Computed values

ScGe (Cmcm) (+1.6% biaxial strain in the (001) plane, other dimensions held) was studied in hybrid DFT (HSE06), where its lowest zone-center optical phonon frequency (negative if imaginary) equals 109.6 1/cm.
Within r²SCAN+D3(BJ), Cl4 S1 Se3 Y4 (Fmm2) (+2.25% shear deformation between [100] and [001]) is found to have a lowest zone-center optical phonon frequency (negative if imaginary) of 62.86 1/cm.
Al2 B3 N5 (R3m) (pressure: 20 GPa) was studied in DFT (r2SCAN), where its lowest zone-center optical phonon frequency (negative if imaginary) equals 137.4 1/cm, its isotropic average of the lattice thermal conductivity tensor at 300 K equals 138.6 W/(m·K), its κ_lat ⊥ c at 300 K equals 176.0 W/(m·K) and its isotopically pure lattice thermal conductivity κ_pure at 300 K, averaged over x, y and z equals 148.0 W/(m·K).
Within DFT (PBEsol), Hg5ZnS2Te4 (P3m1) is found to have a lowest zone-center optical phonon frequency (negative if imaginary) of 13.49 1/cm.
MgTa2O6 (magnesium tantalate) (Imm2) was studied in DFT (r2SCAN), where its lowest zone-center optical phonon frequency (negative if imaginary) equals 77.35 1/cm, its orientationally averaged electronic relative permittivity εr,∞ equals 4.772 and its directionally averaged long-wavelength refractive index equals 2.184. In the lab, MgTa2O6 (P42/mnm) shows a refractive index of 2.18 (along c, direct focusing in a polarizing microscope).
Al1 In3 S2 Se4 (Cm) was studied in DFT (r2SCAN), where its lowest zone-center optical phonon frequency (negative if imaginary) equals 38.23 1/cm.
Within DFT (PBEsol), Cu2 Ga1 In1 S4 (I-4) (+3.6% shear deformation between [001] and [110]) is found to have a lowest zone-center optical phonon frequency (negative if imaginary) of 75.80 1/cm.
Within vdW-DF, MgGeN2 (magnesium germanium nitride) (I-42d) is found to have a lowest zone-center optical phonon frequency (negative if imaginary) of 234.1 1/cm.
Cu2Ga3 (P-3m1) (+0.75% uniaxial strain along [0001]) was studied in DFT (r2SCAN), where its lowest zone-center optical phonon frequency (negative if imaginary) equals 86.21 1/cm.
Na2ZnSiTe4 (I-4) was studied in DFT (PBEsol), where its lowest zone-center optical phonon frequency (negative if imaginary) equals 27.45 1/cm, its orientationally averaged electronic relative permittivity εr,∞ equals 6.845, its directionally averaged long-wavelength refractive index equals 2.616 and its optical anisotropy Δn (ne − no) equals -0.033.
Mg1 Pd1 Pt1 Ti1 (F-43m) was studied in hybrid DFT (HSE06), where its lowest zone-center optical phonon frequency (negative if imaginary) equals 87.27 1/cm.
Within DFT (PBEsol), RbKMgH4 (I4mm) (at 5 GPa) is found to have a lowest zone-center optical phonon frequency (negative if imaginary) of 108.8 1/cm, an orientationally averaged electronic relative permittivity εr,∞ of 3.488, a directionally averaged long-wavelength refractive index of 1.868 and an optical anisotropy Δn (ne − no) of -0.028.
GeAs2Te4 (R-3m) (+1.2% biaxial strain in the (0001) plane) was studied in r²SCAN+rVV10, where its lowest zone-center optical phonon frequency (negative if imaginary) equals -76.87 1/cm.
Within DFT (r2SCAN), Al3 As5 B2 (Imm2) ((100) biaxial strain, ε = +3%) is found to have a lowest zone-center optical phonon frequency (negative if imaginary) of 84.62 1/cm.
Within DFT (r2SCAN), Al1 Ga4 In1 Sb6 (P3m1) is found to have a lowest zone-center optical phonon frequency (negative if imaginary) of 27.03 1/cm, an isotropic average of the lattice thermal conductivity tensor at 300 K of 14.92 W/(m·K), a κ_lat ⊥ c at 300 K of 17.40 W/(m·K) and an isotopically pure lattice thermal conductivity κ_pure at 300 K, averaged over x, y and z of 15.14 W/(m·K).
ordered AlP0.8As0.2 (Imm2) (pressure: 4 GPa) was studied in DFT (PBEsol), where its lowest zone-center optical phonon frequency (negative if imaginary) equals 82.02 1/cm, its isotropic average of the lattice thermal conductivity tensor at 300 K equals 35.25 W/(m·K) and its isotopically pure lattice thermal conductivity κ_pure at 300 K, averaged over x, y and z equals 35.25 W/(m·K).
La2ZrScGe2 (Immm) (at 4 GPa) was studied in DFT (r2SCAN), where its lowest zone-center optical phonon frequency (negative if imaginary) equals 71.17 1/cm.
Within DFT (r2SCAN), Ca2 F2 S1 (P-3m1) (+4.5% shear deformation between [0001] and [1-100]) is found to have a lowest zone-center optical phonon frequency (negative if imaginary) of 149.6 1/cm, an orientationally averaged electronic relative permittivity εr,∞ of 3.176 and a directionally averaged long-wavelength refractive index of 1.782.
Within SevenNet-l3i5 (machine-learned potential), I1 Li6 O5 Sb1 (F-43m) is found to have a lowest zone-center optical phonon frequency (negative if imaginary) of 84.87 1/cm.
ordered Cd0.5Mg0.5S (R3m) was studied in DFT (PBEsol), where its lowest zone-center optical phonon frequency (negative if imaginary) equals 36.43 1/cm.
Within DFT-LDA, CdPbTe2 (R-3m) is found to have a lowest zone-center optical phonon frequency (negative if imaginary) of 60.11 1/cm.
Within DFT (r2SCAN), GaAl3N4 (R3m) (on the lattice of InAl3N4) is found to have a lowest zone-center optical phonon frequency (negative if imaginary) of 131.3 1/cm, an orientationally averaged electronic relative permittivity εr,∞ of 4.735, a directionally averaged long-wavelength refractive index of 2.176 and an optical anisotropy Δn (ne − no) of 0.011.
Within DFT-LDA, As1 La2 Te1 (R-3m) ((11-20) biaxial strain, ε = -0.5%) is found to have a lowest zone-center optical phonon frequency (negative if imaginary) of 105.0 1/cm.
Within MACE-MPA-0 (machine-learned potential), Zr5Li (P4/mmm) is found to have a lowest zone-center optical phonon frequency (negative if imaginary) of 50.84 1/cm.